DFT results

When Pd6IrPt [P4/mmm, no. 123] is calculated with SevenNet-l3i5 (machine-learned potential), the second-order elastic constant C44 is 96.85 GPa, the polycrystalline Poisson's ratio ν (Hill average) is 0.359, the aggregate compressional wave velocity VP is 4.612 km s⁻¹, the polycrystalline shear wave velocity is 2.163 km s⁻¹ and the Debye temperature from elastic constants is 292.0 K.
We ran r²SCAN on Lu2RhCuGe4 [Amm2, no. 38] (-3% [010] uniaxial strain) and found that its unit-cell parameter a is 4.294 angstrom, its unit cell dimension b is 3.839 angstrom, its lattice constant c is 17.37 angstrom, its ρ_calc is 9.357 g/cc, its mean nearest-neighbour distance is 2.534 angstrom and its shortest Lu–neighbor distance in the first coordination shell is 3.004 angstrom.
When K4Co7O16 [P2_1, no. 4] is calculated with vdW-DF2, the net spin moment is 0.4 μ_B/atom.
We ran HSE06 on KCdCl2Br [P4/mmm, no. 123] and found that its ρ_calc is 3.336 g/cc, its mean nearest-neighbour distance is 2.855 angstrom, its unit-cell parameter a is 5.211 angstrom, its lattice constant c is 5.541 angstrom and its average distance from the K site to its 12 nearest neighbors is 3.764 angstrom.
We ran PET-OMAD-S (machine-learned potential) on In3Al5P6As2 [R3m, no. 160] and found that its second-order elastic constant C44 is 30.42 GPa, its polycrystalline Poisson's ratio ν (Hill average) is 0.291, its Vickers hardness (empirical model) is 5.224 GPa, its aggregate compressional wave velocity VP is 5.629 km s⁻¹, its polycrystalline shear wave velocity is 3.057 km s⁻¹ and its Debye temperature from elastic constants is 357.8 K.
When Al3Te2Se2 [C2/m, no. 12] is calculated with PET-OMat-S (machine-learned potential), the softest optical mode frequency at q = 0 (negative if unstable) is 41.25 1/cm.
When Ba2Zn2Pb [C2/c, no. 15] is calculated with r2SCAN+SOC, the DOS near EF (about ±0.2 eV) is 0.601 states/eV per atom.
When Mn4GeTe5 [R-3m] is calculated with PET-OMat-S (machine-learned potential) (remark: not the ground state), the volume per atom is 25 Å3/atom.
When Zr2TaC2 [C2/c, no. 15] is calculated with r²SCAN, the volume per atom is 15 Å3/atom.
When HfMn2Ni9 [I4/mmm, no. 139] (ordered I4/mmm structure with 56% unlike-atom pairs) is calculated with PET-OMat-S (machine-learned potential), the ΔEf is -0.2 eV per atom.
When LaAsO4 [I41/amd] (on the lattice of LaVO4) is calculated with GGA-PBEsol, the Hill shear modulus is 36.65 GPa, the isotropic Young's modulus in the Voigt–Reuss–Hill (VRH) scheme is 99.12 GPa, the second-order elastic constant C11 is 188.9 GPa, the second-order elastic constant C12 is 34.07 GPa and the second-order elastic constant C13 is 81.42 GPa.
We ran PET-OMat-S (machine-learned potential) on Sn2Si4C5Ge [Pmm2, no. 25] (pressurized to 5 GPa) and found that its volume per atom is 13 Å3/atom.
We ran GW (G0W0@HSE06) on Ga4Al3NAs6 [R3m, no. 160] (in the Ga4Al3NP6 lattice) and found that its calculated band-gap energy is 1.0 eV.
We ran WC on HfPdFeGa [F-43m, no. 216] (remark: not the ground state; doubtful: the run may have ended in a false, metastable or unconverged electronic or spin state) and found that its DOS near EF (about ±0.2 eV) is 1.033 states/eV per atom, its average Fermi velocity is 2.790 10⁵ m/s, its electron spin polarization in an energy window around EF is -11.06 % and its maximum local spin moment is 1.293 μB.
When C8H24Cl2CuN4O8 [P-1, no. 2] is calculated with HSE06+D3(BJ), the maximum local spin moment is 0.672 μB.
When Fe3B [Pnma] (+0.5% uniaxial strain along [001]) is calculated with MACE-MPA-0 (machine-learned potential), the strain energy is 0.164 meV atom⁻¹ and the uniaxial normal stress (compression negative) is 1.096 GPa.
When CoAg7 [I4/mmm, no. 139] is calculated with EAM (force field), the volume per atom is 16 Å3/atom.
When SrNiMnGe2 [I-4m2, no. 119] (under biaxial strain of -0.5% in the (110) plane) is calculated with GAM, the DOS near EF (about ±0.2 eV) is 0.515 states/eV per atom, the electron spin polarization in an energy window around EF is 18.63 % and the maximum local spin moment is 3.674 μB.
When RbAg3I6 [Cmmm, no. 65] is calculated with GGA-PBEsol, the volume per atom is 36 Å3/atom.
We ran vdW-DF3-opt2 on In2GaN3 [P-4m2, no. 115] and found that its calculated band-gap energy is 0.0 eV.
We ran GGA-PBEsol on CaInSn [P6_3/mmc, no. 194] (pressurized to 2 GPa) and found that its volume per atom is 25 Å3/atom.
When Mg2Be3SSe4 [R3m, no. 160] is calculated with PET-OMat-S (machine-learned potential), the volume per atom is 20 Å3/atom.
We ran rSCAN on Tl2HfCl4Br2 [C2/m] and found that its calculated band-gap energy is 3.9 eV.
We ran r2SCAN+D4 on C10H6N2O4 [P-1, no. 2] and found that its volume per atom is 10 Å3/atom. When it is measured, the volume is 10.78 Å³/atom (diffraction).
When AgCd2InSe4 [Cm, no. 8] is calculated with HSE06, the calculated minimum direct band gap is 0.735 eV and the hole effective mass (harmonic mean over directions) is 0.297 m_0.
We ran GGA-PBEsol on Re4FeAl5 [P4/mmm, no. 123] and found that its calculated band-gap energy is 0.0 eV.
We ran HSE06 on Au3AgBi2In2 [Pmm2, no. 25] and found that its DOS near EF (about ±0.4 eV) is 0.323 states/eV per atom.
We ran r2SCAN+rVV10 on CoTi2Si2 [C2/m] (remark: doubtful: it includes the strain energy of another functional's geometry) and found that its ΔEf is -0.8 eV per atom.
When Ag2Zn5Al [I4/mmm, no. 139] (starting from the I4mm structure) is calculated with WC, the DOS near EF (about ±0.2 eV) is 0.311 states/eV per atom.
We ran MACE-MPA-0 (machine-learned potential) on Ta8In [I4/mmm, no. 139] and found that its Hill shear modulus is 47.91 GPa, its isotropic Young's modulus in the Voigt–Reuss–Hill (VRH) scheme is 132.5 GPa, its second-order elastic constant C11 is 224.4 GPa, its second-order elastic constant C12 is 178.6 GPa, its second-order elastic constant C13 is 160.1 GPa and its second-order elastic constant C33 is 242.9 GPa.
When NiPt5Zn4 [P4/mmm, no. 123] is calculated with LDA, the DOS near EF (about ±0.2 eV) is 0.585 states/eV per atom, the electron spin polarization in an energy window around EF is -37.88 % and the maximum local spin moment is 0.593 μB.
When MgCdCu3Ga [P63mc] is calculated with HSE06, the DOS near EF (about ±0.4 eV) is 0.160 states/eV per atom.